DFT results

Hg₂SeTe (space group P4̄m2, no. 115), on the lattice of Cd2SeTe | GGA-PBEsol (remark: doubtful) | Voigt–Reuss–Hill shear modulus 11.64 GPa | Hill-averaged Young's modulus 32.45 GPa | C11 72.69 GPa | C12 35.44 GPa | C13 45.88 GPa | C33 60.10 GPa
lithium metaphosphate (space group R3m, no. 160) | PBE+D3 | electron band mass 0.63 mₑ
InGaS₂ (space group Pmn2₁, no. 31) | PET-OMAD-S (machine-learned potential) | Voigt–Reuss–Hill shear modulus 22.44 GPa | Hill-averaged Young's modulus 54.55 GPa | Poisson's ratio ν_H in the Hill approximation 0.215 | speed of sound (longitudinal, polycrystalline) 3.586 km s⁻¹ | transverse elastic wave velocity in the polycrystal 2.160 km s⁻¹ | θ_D from the mean sound velocity 255.9 K
Ni₃Pt (space group R3̄m, no. 166) | GGA-PBEsol | cell volume per atom 11.9 Å³/atom
Re₃Ir (space group I4/mmm, no. 139), +2% biaxial strain in the (001) plane, other dimensions held | MS2 | computed VBM–CBM gap 0.00 eV
Li₆NiB₄O₁₀ (space group P1̄, no. 2) | PBE+U | largest atomic spin magnetic moment 1.800 μB
lithium metaarsenite (space group R3̄m, no. 166), on the lattice of LiSbO2 | r²SCAN | computed direct band gap 1.687 eV
NbOCl3 (space group P42/mnm), -1.2% biaxial strain in the (001) plane | r²SCAN+D3(BJ) | cell length a 10.79 angstrom | lattice constant c 3.795 angstrom | mass per unit volume 3.235 g/cm^3 | average nearest-neighbour interatomic distance 2.185 angstrom | smallest first-neighbour distance of chlorine 2.273 angstrom | distance from Cl to its farthest first-shell neighbor 2.558 angstrom [observed: unstrained NbOCl3 (P42/mnm): density = 3.05 g/cm³; unstrained NbOCl3 (tetragonal, P42/mnm): a = 10.87, c = 3.96 Å]
aluminum diboride (space group P6/mmm, no. 191), +2.25% biaxial strain in the (10-10) plane | PET-OMAD-S (machine-learned potential) (remark: without LO-TO splitting) | highest phonon wavenumber at q = 0 (without LO–TO splitting) 946 cm⁻¹ [observed: unstrained AlB2 (hexagonal AlB2-type, P6/mmm): highest zone-centre phonon = 980 cm⁻¹ (Raman scattering)]
VMoS₂Se₂ (space group P3m1, no. 156) | optB88-vdW (remark: doubtful: the average over energy may be far from the value at the Fermi level itself, and can even change the other way) | density of electronic states g(E) within roughly 0.2 eV on either side of the Fermi level 0.317 states/eV per atom
magnesium silicon arsenide (space group Pna2₁, no. 33) | HSE06@PBE | computed VBM–CBM gap 2.06 eV [observed: MgSiAs2 (I-42d): optical gap = 1.83 eV (at an unstated temperature)]
PtPd₂Ni₅Si₈ (space group Pm, no. 6) | GGA-PBEsol | cell length a 5.308 angstrom | b-axis length 3.390 angstrom | lattice constant c 11.50 angstrom | mass per unit volume 7.434 g/cm^3 | average nearest-neighbour interatomic distance 2.315 angstrom | β angle of the conventional unit cell 90.26 °